Q: What does HSE06@PBE give for AlGaN₂(11-20) surface [P3m1] (6.3 Å thick)?
A: The calculated smallest direct gap is 3.392 eV.

Q: What does rev-vdW-DF2 give for the (010) surface of SrSnS2 [P21/c] (17.5 Å film)?
A: The calculated smallest direct gap is 1.658 eV.

Q: What does HSEsol give for the (100) surface of In2AsSb [Pmn21] (9.1 Å film)?
A: The calculated smallest direct gap is 1.271 eV.
Experimentally, InAs0.50Sb0.50 (alloy, zinc blende, F-43m) has a band gap of 0.11 eV (film, 5 K, magneto-infrared transmission).

Task: estimate the HSE06@PBE result for a (001) slab of GeO₄Zr (thickness ≈ 11 Å, S substituted for the outermost O).
Answer: calculated smallest direct gap 2.782 eV

Task: estimate the LDA result for a 2D slab of Al₂SeTe [R3m] (3-layer slab).
Answer: calculated smallest direct gap 1.459 eV

Task: estimate the HSE06@PBE result for a sheet of GaSe [P-6m2] (3 layers).
Answer: calculated smallest direct gap 1.946 eV
When bulk GaSe (ε, P-6m2) is measured, the smallest direct gap is 2.13 eV (single crystal, 4.2 K, magneto-optical absorption).

Task: estimate the HSE06 result for a (11-20) film of Sr2NF (about 8 Å thick ({110} on the underlying cubic axes), with Cl for the outermost F).
Answer: calculated smallest direct gap 1.473 eV

Q: What does rVV10 give for zircon GeO₄Th(110) surface (12.8 Å thick)?
A: The calculated smallest direct gap is 3.371 eV.